[r2SCAN+rVV10] Be3N2 (space group R3m, #160): enthalpy of formation = -1.21 eV atom⁻¹; vs experiment: Be3N2 (α, cubic, Ia-3): formation enthalpy = -140.6 kcal/mol (298 K)
[r²SCAN] Ra4Cu3TeO12 (space group R-3m, #166): enthalpy of formation = -1.67 eV atom⁻¹
[GGA-PBE] beta-SrSi2 (space group I41/amd): enthalpy of formation = -0.37 eV atom⁻¹; vs experiment: formation enthalpy = -120.9 kJ/mol (298 K, Knudsen effusion mass spectrometry and weight loss)
[r²SCAN] Li2AuSCl (space group Pnma, #62): enthalpy of formation = -1.26 eV atom⁻¹
[GGA-PBE] NaYBr4 (space group P2/m, #10): enthalpy of formation = -1.79 eV atom⁻¹
[GGA-PBE] Lu3O4Br (space group P4/mmm, #123): enthalpy of formation = -3.08 eV atom⁻¹
[r2SCAN+rVV10] Pb2PdBr6 (space group P21/c): enthalpy of formation = -0.78 eV atom⁻¹
[r2SCAN+rVV10] TaC (space group P63/mmc, #194): enthalpy of formation = -0.37 eV atom⁻¹; vs experiment: TaC (Fm-3m): formation enthalpy = -143.6 kJ/mol, or -0.7442 eV/atom (298 K)
[r2SCAN+rVV10] Zr2CI2 (space group P-3m1): enthalpy of formation = -1.07 eV atom⁻¹
[r²SCAN] CsWSbO6 (space group Ima2, #46): enthalpy of formation = -2.11 eV atom⁻¹
[r²SCAN] Mn5Fe6Cu3 (space group P4mm, #99): enthalpy of formation = 0.11 eV atom⁻¹
[GGA-PBE] BaMn2S3 (space group Cmcm, #63): enthalpy of formation = -1.18 eV atom⁻¹
[r²SCAN] SbNH3Cl7 (space group P1): enthalpy of formation = -0.64 eV atom⁻¹
[GGA-PBE] Na3CoH6 (space group P21/c, #14): enthalpy of formation = -0.22 eV atom⁻¹
[GGA-PBE] MgTi2O4 (space group P-4m2): enthalpy of formation = -2.83 eV atom⁻¹
[GGA-PBE] La5Tl3Br (space group P63/mcm, #193): enthalpy of formation = -0.64 eV atom⁻¹